Calculated properties

| Crystal | Space group | Theory | Remark | Volume per atom [Å^3/atom] | experiment |
|---|---|---|---|---|---|
| Co4Fe3Ni | P-4m2 | SevenNet-l3i5 (machine-learned potential) | - | 11 | - |
| Ir4BiAs3S4 | R3 | PET-OMAD-S (machine-learned potential) | - | 17 | - |
| ordered Cs0.5K0.5CdSb | C2/m | PET-MAD-S 1.6 (machine-learned potential) | - | 38 | - |
| BNi6Sn2 | Fm-3m | MACE-MPA-0 (machine-learned potential) | - | 12 | - |
| CoO | P63mc | PBEsol | not the ground state | 9 | CoO (Fm-3m): volume 9.71 Å³/atom (diffraction) |
| NiPtRh6 | Cmmm | r2SCAN+rVV10 | - | 13 | - |
| Sc5SiSeS3 | Cm | HSE06 | - | 19 | - |
| orthorhombic GeNi | Pnma | r2SCAN | - | 13 | volume 13.40 Å³/atom (diffraction) |